We ran HSE06 on Hf2RhAl3 (R-3m) and found that its density of states within about 0.4 eV of the Fermi level is 0.518 states/eV per atom.

When HfMoS2Te2 (P-6m2, No. 187) is calculated with LDA, the density of states within about 0.4 eV of the Fermi level is 0.513 states/eV per atom.

When a neutral Zn antisite on the Y site (next to 2 Se, 3 Te and 1 Zn) in Se3Te4Y8Zn (R-3m, No. 166) (32-atom host supercell) is calculated with r2SCAN+SOC, the density of states within about 0.4 eV of the Fermi level is 0.384 states/eV per atom.

We ran PBEsol on ScNiSi (Imma) and found that its density of states within about 0.4 eV of the Fermi level is 0.685 states/eV per atom.

We ran r2SCAN on the neutral Si vacancy in HfMoSi (Pnma, No. 62) (24-atom host supercell) and found that its density of states within about 0.4 eV of the Fermi level is 0.474 states/eV per atom.

We ran LDA on a Mn substitutional on Mo (site 2 of 4) in MoRu2 (P3m1, No. 156) (dopant: Mn, 25%) and found that its density of states within about 0.4 eV of the Fermi level is 0.928 states/eV per atom.

We ran PBEsol on the neutral Ga vacancy in GaTi3 (Pm-3n, No. 223) (32-atom host supercell) and found that its density of states within about 0.4 eV of the Fermi level is 1.319 states/eV per atom.

Experimentally, HfMn6Sn6 (P6/mmm) has an ordered moment of 2.18 μB (powder, for Mn, 2 K, neutron diffraction). We ran v2-sregTM on HfMn6Sn6 (P6/mmm) and found that its density of states within about 0.4 eV of the Fermi level is 0.464 states/eV per atom, its spin polarisation near the Fermi level is -8.02 % and its largest spin moment on one atom is 2.312 μB.

We ran LDA on PdSbTi6 (Pm-3, No. 200) and found that its density of states within about 0.4 eV of the Fermi level is 1.094 states/eV per atom.

When Ag substituting for Ir in YIrAl4Si2 (P4/mmm) (1 in 4) is calculated with HSE06, the density of states within about 0.4 eV of the Fermi level is 0.256 states/eV per atom.

We ran HSE06 on the (001) surface of ZrBi (P213) (11.5 Å film) and found that its density of states within about 0.4 eV of the Fermi level is 0.478 states/eV per atom.

We ran r2SCAN+SOC on AgIn2Sr (Cmcm, No. 63) and found that its density of states within about 0.4 eV of the Fermi level is 0.355 states/eV per atom.